Simulation summary

PBEsol run on SrPdSb (space group P-6m2, No. 187) finished: V/N = 26.2 Å³ per atom
r2SCAN run on V3Zn6Al2Ga (space group C2/m), at 2 GPa finished: V/N = 13.5 Å³ per atom
PET-OMAD-S (machine-learned potential) run on HfZrO4 (HZO) (space group Pmn21, No. 31), +1.5% uniaxial strain along [100] finished: V/N = 9.9 Å³ per atom
SCAN run on YNiHgGe2 (space group I-4m2) finished: V/N = 18.3 Å³ per atom
r²SCAN+D4 run on In5P4Sb (space group Imm2, No. 44) finished: V/N = 27.1 Å³ per atom
SCAN+rVV10 run on Na2ZnSiTe4 (space group I-4, No. 82) finished: V/N = 31.8 Å³ per atom
r2SCAN run on Y3S2 (space group R-3m, No. 166) finished: V/N = 24.3 Å³ per atom
LDA run on CaZn5P4 (space group P-3m1, No. 164) finished: V/N = 16.8 Å³ per atom
r2SCAN run on La3CuSnSe7 (space group P63, No. 173), -2.4% biaxial strain in the (0001) plane finished: V/N = 26.6 Å³ per atom
HSE06 run on Mn2FeZn (space group P4/mmm, No. 123) (remark: doubtful: it relaxed to a cell whose proportions differ from the given one's by over 8%) finished: V/N = 14.9 Å³ per atom
PET-OMat-S (machine-learned potential) run on MgAgAs-type ScAuSn finished: V/N = 23.0 Å³ per atom; vs observed: volume = 22.04 Å³/atom (diffraction)
PBEsol run on gamma'-molybdenum monocarbide (space group P63/mmc, No. 194), at 12 GPa finished: V/N = 9.9 Å³ per atom